DFT results

Crystal; Space group; Case; Method; Remark; Result; experimental value
K2NaSb; P63/mmc; -; r2SCAN; -; "density 2.46 g/cm^3; energy above the lowest-energy combination of other phases -16 meV per atom; cohesive energy (E_coh) 1.92 eV/atom"; -
F4LiO3PV; P1; -; r2SCAN+U; the magnetic order is undecided; magnetization M 0.1 Bohr magnetons per atom; -
KP2Rh2; I4/mmm; -; r2SCAN+rVV10; -; cell volume per atom 20 Å^3/atom; volume 19.59 Å³/atom (diffraction)
OsGa2; Fddd; -; r2SCAN; -; cell volume per atom 14 Å^3/atom; -
BiBrLu4O4; Imma; -; r2SCAN; -; "density 9.60 g/cm^3; energy above the lowest-energy combination of other phases 9 meV per atom; cohesive energy (E_coh) 6.28 eV/atom"; -
Ac2Ni2O5; Pmmm; -; r2SCAN+U; -; magnetization M 0.2 Bohr magnetons per atom; -
Ca5Ni2O8; Immm; -; r2SCAN+U; -; calculated minimum direct band gap 1.72 eV; -
211 MAX phase AlCTi2; -; -; r2SCAN; -; E_f -0.8 eV/atom; -
MgCdFe4O8; F-43m; -; PBEsol+DMFT at 600 K, paramagnetic; -; "largest equal-time local moment ⟨m_z²⟩^(1/2) from dynamical mean-field theory (DMFT) 4.75 μB; maximum persistent local magnetic moment along one axis in the paramagnetic state (DMFT) 4.7 μB; paramagnetic DFT+DMFT gap 4.1 eV"; -
Y2Co15Ga2; R-3m; -; r2SCAN; -; "density 8.15 g/cm^3; energy above the lowest-energy combination of other phases 71 meV per atom; cohesive energy (E_coh) 4.55 eV/atom; electronic density of states at the Fermi level N(EF) 0.67 per eV per atom"; -
Co; P63/mmc; -; r2SCAN; -; "maximum magnetic moment on an individual atom 1.94 μB; magnetisation μ0M 1.96 T; modulus of the electron spin polarization P(EF) 63 %; energy advantage of parallel spin alignment over the best alternative arrangement 63 meV per magnetic atom"; "Co (hcp, P63/mmc): saturation magnetisation 1.817 T; Co (phase not stated): ordered moment 1.71 μB (for Co, spin moment, 3d plus 4s, neutron diffraction)"
Cl11FeMg2Tl4; Amm2; -; r2SCAN+U+rVV10; -; cell volume per atom 27 Å^3/atom; -
I2Rb3; I4/m; -; r2SCAN+rVV10; -; "density 3.03 g/cm^3; cohesive energy (E_coh) 2.31 eV/atom"; -
Na2HgSnS4; I-42m; -; r2SCAN; -; "density 3.80 g/cm^3; cohesive energy (E_coh) 2.99 eV/atom"; -
GeNbPt; Pnma; compare: elements; RPBE; -; "V_RPBE 16.58 Å^3/atom; ΔEf (RPBE) -0.516 eV/atom"; -
HLi; Fm-3m; -; r2SCAN; -; magnetization M 0.0 Bohr magnetons per atom; -
BO3Sb; P-1; no spin; r2SCAN; -; "density 4.21 g/cm^3; cohesive energy (E_coh) 5.40 eV/atom"; -
Li2IBr; R-3m; -; r2SCAN+rVV10; -; E_f -1.5 eV/atom; -
O6Sr2TcV; I4/m; -; r2SCAN+U; -; E_f -2.7 eV/atom; -
Cl5P; C2/m; -; r2SCAN+D4; -; magnetization M 0.0 Bohr magnetons per atom; -
GdRh3Si2; P6/mmm; -; r2SCAN; -; E_f -1.1 eV/atom; -
BeSiZr; I41md; -; r2SCAN; -; "density 4.87 g/cm^3; energy above the lowest-energy combination of other phases -102 meV per atom; cohesive energy (E_coh) 5.50 eV/atom; electronic density of states at the Fermi level N(EF) 0.07 per eV per atom"; BeSiZr (filled NiAs type, P63/mmc): density 4.95 g/cm³ (X-ray diffraction)
Cs2KBiF6; Fm-3m; -; PBE; -; calculated minimum direct band gap 5.05 eV; -
Fe5O8; C2/m; -; r2SCAN; -; magnetization M 0.0 Bohr magnetons per atom; -
ordered Ta0.5Nb0.5S2; R3m; -; r2SCAN+rVV10; -; E_f -1.2 eV/atom; -
F6KP; R-3; -; r2SCAN; -; calculated minimum direct band gap 8.61 eV; -
CrNbO6Sr2; I4/m; -; r2SCAN; -; calculated minimum direct band gap 2.03 eV; -
Ca2Cu4Zr; R-3m; -; anisotropic Eliashberg theory in PBEsol; -; critical temperature within the anisotropic Migdal–Eliashberg formalism 0.8 K; -
BiAl2SbO6; R3; -; r2SCAN+rVV10; -; "shear modulus μ 35 GPa; Young modulus 85 GPa"; -
LuAlSe3; Pnma; gap: HSE06, wavelength: 589, thickness: 500; r2SCAN+rVV10 with independent particles and HSE06's gap; -; "spread in the absorption edge across light polarizations 0.46 eV; linear absorption coefficient at a wavelength of 589 nm 0.00 per μm; maximum theoretical power conversion efficiency (PCE) of a solar absorber layer 500 nm thick 2.2 %; high-frequency dielectric constant ε∞ in the independent-particle approximation 5.54; Abbe number (νd) 13.6"; -
Au2Ca2Pb; P4/mbm; -; r2SCAN; -; E_f -0.8 eV/atom; -
antifluorite Na2Se; -; -; PBE; -; "density 2.58 g/cm^3; energy above the lowest-energy combination of other phases -216 meV per atom; cohesive energy (E_coh) 2.67 eV/atom"; density 2.62 g/cm³ (298 K), cohesive energy 2.72 eV per atom (heats of formation)